Within PBEsol, ordered Ga₀.₅Al₀.₅P₀.₃₇₅As₀.₆₂₅ (space group Pm, No. 6) (-1.6% uniaxial deformation along [010]) is found to have a volume of 21.6 A^3/atom.

CaMg₂Sb₂ (space group P-3m1, No. 164) (at the lattice parameters of CaMg₂Bi₂) was studied in PBEsol, where its calculated lowest direct bandgap equals 1.229 eV.

Sr6GaN5 (space group P63/mcm) (+3% biaxial strain in the (0001) plane) was studied in PBEsol, where its relative change in the (0001) interplanar spacing equals -1.191 %.

ordered W₀.₅Mo₀.₅Se₂ (space group P-6m2, No. 187) (+2.4% (0001) biaxial strain) was studied in GW (G0W0 from PBE), where its calculated bandgap equals 1.11 eV. As measured, W0.5Mo0.5Se2 (monolayer, P63/mmc) has an optical gap of 1.63 eV (monolayer, 12 K, photoluminescence).

Within MACE-MPA-0 (machine-learned potential), L12 TiPt₃ (space group Pm-3m, No. 221) (+1.2% (001) biaxial strain) is found to have a lowest zone-center optical phonon frequency (negative if imaginary) of 110.3 cm^-1.

Within GFN1-xTB (tight binding), Ga₆N₅P (space group Cm, No. 8) (+1.5% (001) biaxial strain) is found to have a volume of 14.8 A^3/atom.

Within non-SCC DFTB (tight binding), SiO₂ (space group C222₁, No. 20) (-3% (100) biaxial strain) is found to have a volume of 12.9 A^3/atom. Experiment gives unstrained SiO2 (C2221) a volume of 15.08 Å³/atom (diffraction).

Within PBEsol, LiFe₆SnGe₃ (space group R3m, No. 160) (remark: doubtful) is found to have a magnetization M of 0.87 μ_B/atom.